Calculated properties

double perovskite Ca2FeOsO6 by PBE+U → highest spin magnetic moment among all atomic sites 4.210 Bohr magnetons
PbMnI4 (R-3m, no. 166), lattice parameters set to PbCdI4 values by LDA → highest spin magnetic moment among all atomic sites 4.761 Bohr magnetons
trigonal MnBi2Se4 by TPSS → highest spin magnetic moment among all atomic sites 4.336 Bohr magnetons [observed: MnBi2Se4 (C2/m): ordered moment = 3.45 μB (single crystal, for Mn, 4.2 K, single-crystal neutron diffraction)]
Ba2Cu2VO5 (Cmmm, no. 65) by PBE+U → highest spin magnetic moment among all atomic sites 1.520 Bohr magnetons
CaMn2B2O7 (R32, no. 155) by r²SCAN → highest spin magnetic moment among all atomic sites 3.830 Bohr magnetons
ScBi2FeO6 (R3, no. 146) by PBE0 → highest spin magnetic moment among all atomic sites 4.200 Bohr magnetons
CrTaO4 (Cmmm, no. 65), -2% (001) biaxial strain by GGA-PBEsol → highest spin magnetic moment among all atomic sites 2.651 Bohr magnetons
Ba4V6MoO16 (Fmm2, no. 42) by PBE+U → highest spin magnetic moment among all atomic sites 1.830 Bohr magnetons
YFe4Ni3O12 (Im-3, no. 204) by r²SCAN → highest spin magnetic moment among all atomic sites 3.920 Bohr magnetons
Fe3Co2Ni (P4/mmm, no. 123) by r²SCAN → highest spin magnetic moment among all atomic sites 2.980 Bohr magnetons
Sr2CrZn4Ge (Cmcm, no. 63) by GGA-PBE → highest spin magnetic moment among all atomic sites 3.630 Bohr magnetons
delafossite AgCrO2 (R-3m, no. 166) by WC → highest spin magnetic moment among all atomic sites 2.683 Bohr magnetons
Hf3Co3Ni (R-3, no. 148) by GGA-PBE → highest spin magnetic moment among all atomic sites 0.290 Bohr magnetons
LaFe3In6 (Pmmn) by GGA-PBE → highest spin magnetic moment among all atomic sites 2.270 Bohr magnetons
rhombohedral BiFeO3 (R3c, no. 161), P = 2.5 GPa by r²SCAN → highest spin magnetic moment among all atomic sites 3.736 Bohr magnetons [observed: BiFeO3 (perovskite, R3c) at ambient pressure: ordered moment = 3.7 μB (for Fe, neutron diffraction)]
MnZn4 (Im-3m), +2% uniaxial strain along [001] by GGA-PBE (remark: not the ground state) → highest spin magnetic moment among all atomic sites 2.816 Bohr magnetons, E(ε) − E(0) -0.876 meV/atom, stress along the uniaxial loading direction (positive for tension) 0.524 GPa
MgMnSe2 (I41/amd, no. 141) by GGA-PBE → highest spin magnetic moment among all atomic sites 4.293 Bohr magnetons
Fe2ZrWO8 (Amm2, no. 38) by HSE (remark: not the ground state) → highest spin magnetic moment among all atomic sites 3.863 Bohr magnetons
CoZn5O6 (P3m1, no. 156), +1% (0001) biaxial strain by GGA-PBE → highest spin magnetic moment among all atomic sites 2.655 Bohr magnetons
V3InGa2 (Pbcm, no. 57) by GGA-PBE → highest spin magnetic moment among all atomic sites 1.110 Bohr magnetons
PbFe2ZrO6 (R3, no. 146) by GGA-PBEsol → highest spin magnetic moment among all atomic sites 3.658 Bohr magnetons
NiZnNBr (R3m, no. 160) by r²SCAN (remark: not the ground state) → highest spin magnetic moment among all atomic sites 1.477 Bohr magnetons
NaLiTiCoO4 (Cm, no. 8) by GGA-PBE → highest spin magnetic moment among all atomic sites 2.541 Bohr magnetons
double perovskite Ba2NiMoO6 by PBE+U → highest spin magnetic moment among all atomic sites 1.738 Bohr magnetons [observed: ordered moment = 2.04 μB (for Ni, by neutron diffraction, on a powder)]
MnCl3, 2D form by r²SCAN → highest spin magnetic moment among all atomic sites 4.460 Bohr magnetons
FeAlO3 (R32, no. 155), P = 4 GPa by GGA-PBEsol → highest spin magnetic moment among all atomic sites 3.332 Bohr magnetons
MoVN2 (P4/mmm, no. 123) by AM05 (remark: doubtful) → highest spin magnetic moment among all atomic sites 0.001 Bohr magnetons
Sr2TiMnO6 (P4/mmm, no. 123), ordered P4/mmm structure with 67% unlike-atom pairs by GGA-PBE → highest spin magnetic moment among all atomic sites 2.489 Bohr magnetons
BaFe2P2I2 (Immm, no. 71), (110)-layered antiferromagnetic order by GGA-PBEsol → highest spin magnetic moment among all atomic sites 1.913 Bohr magnetons, ΔE relative to the FM-initialized calculation -47.08 meV per Fe atom
YCr2Ga3 (P6/mmm) by GGA-PBE → highest spin magnetic moment among all atomic sites 2.800 Bohr magnetons
LiCoPO4 (I-4, no. 82) by GGA-PBEsol → highest spin magnetic moment among all atomic sites 2.546 Bohr magnetons [observed: LiCoPO4 (olivine, orthorhombic, Pnma): ordered moment = 3.54 μB (single crystal, for Co, 2 K, single-crystal neutron diffraction)]
RbNiI3 (P63/mmc, no. 194) by GGA-PBE → highest spin magnetic moment among all atomic sites 1.263 Bohr magnetons